Within r2SCAN+rVV10, ScInCrF6 (C2) is found to have a net magnetic moment μ of 0.44 Bohr magnetons per atom.
A thin film exposing the (100) face of Ni2Si (thickness ~8 Å, Co replacing the outermost Ni atoms) was studied in HISS, where its net magnetic moment μ equals 0.19 Bohr magnetons per atom.
The (100) facet of SrFeO2Cl (C2/m) (film 9.5 angstroms in thickness) was studied in r²SCAN (remark: not the ground state), where its net magnetic moment μ equals 0.80 Bohr magnetons per atom.
The (110) surface of MnCo4Ga5 (P4/mmm) (7.9 Å film) was studied in DFT-LDA, where its net magnetic moment μ equals 0.30 Bohr magnetons per atom.
Within GGA-PBEsol, a (0001) film of Fe2Co3 (about 8 Å thick ({111} on the underlying cubic axes)) is found to have a net magnetic moment μ of 2.10 Bohr magnetons per atom.
A thin film exposing the (110) face of Zr8Sn (thickness ≈ 14 Å, indexed as {100} in the underlying cubic cell, Ti substituted for the outermost Zr) was studied in GGA-PBEsol, where its net magnetic moment μ equals 0.28 Bohr magnetons per atom.
The (100) facet of Li2TlMnBr6 (P-1) (film 15.6 angstroms in thickness) was studied in HSE, where its net magnetic moment μ equals 0.40 Bohr magnetons per atom.
The (110) facet of MgZr3Co2 (P4/mmm) (film 6.5 angstroms in thickness) was studied in HSE, where its net magnetic moment μ equals 0.23 Bohr magnetons per atom.
Within GGA-PBEsol, the (001) surface of TiMnO4 (P2/c) (9.7 Å film) (remark: not the ground state) is found to have a net magnetic moment μ of 0.50 Bohr magnetons per atom.
Within SOGGA, the (100) facet of YMn2PN (Cmcm) (film 3.6 angstroms in thickness) is found to have a net magnetic moment μ of 1.64 Bohr magnetons per atom.
Cs2InCrI5Cl (I4mm) was studied in DFT-LDA (remark: not the ground state), where its net magnetic moment μ equals 0.30 Bohr magnetons per atom.
TiNiSi-type MnCoGe was studied in HSE, where its net magnetic moment μ equals 1.43 Bohr magnetons per atom. Experimentally, it has a net moment of 1.29 μB/atom.
The (010) facet of Fe2Co2Al7 (C2/m) (film 3.7 angstroms in thickness) was studied in r²SCAN, where its net magnetic moment μ equals 0.75 Bohr magnetons per atom.
Within AM05, the (010) facet of Co2PtNi4 (Imm2) (film 3.5 angstroms in thickness) is found to have a net magnetic moment μ of 1.01 Bohr magnetons per atom.
A thin film exposing the (10-10) face of Mo2Zn (thickness ≈ 12 Å, indexed as {211} in the underlying cubic cell, Nb substituted for the outermost Mo) was studied in r²SCAN, where its net magnetic moment μ equals 0.09 Bohr magnetons per atom.
Within HSE12s, Pu4SbP3 (Pm-3m) is found to have a net magnetic moment μ of 2.48 Bohr magnetons per atom.
Within r²SCAN, the (10-11) facet of Fe3Ga2 (R-3m) (film 12.5 angstroms in thickness) is found to have a net magnetic moment μ of 1.42 Bohr magnetons per atom.
The (11-20) facet of ZnMoF6 (R-3) (film 10.4 angstroms in thickness) was studied in HSE12s, where its net magnetic moment μ equals 0.25 Bohr magnetons per atom.
KFeMo2O8 (P-3m1) was studied in PBEsol+SOC, where its net magnetic moment μ equals 0.42 Bohr magnetons per atom.
The (110) facet of PtNi4 (I4/m) (film 8.0 angstroms in thickness) was studied in HISS, where its net magnetic moment μ equals 0.82 Bohr magnetons per atom.
Ta2TiO6 (P4_2/mnm) was studied in HSE, where its net magnetic moment μ equals 0.22 Bohr magnetons per atom.
Within HSE, the (11-20) facet of EuCdPb (P6_3mc) (film 7.5 angstroms in thickness) is found to have a net magnetic moment μ of 2.35 Bohr magnetons per atom.
Within DFT-LDA, the (100) facet of YVGe (P4/nmm) (film 3.9 angstroms in thickness) is found to have a net magnetic moment μ of 0.15 Bohr magnetons per atom.
Co5Pt4 (I4/mmm) was studied in HSE (remark: doubtful: the cells may be in different spin or electronic states, so their differences needn't come from the stated change), where its net magnetic moment μ equals 1.35 Bohr magnetons per atom.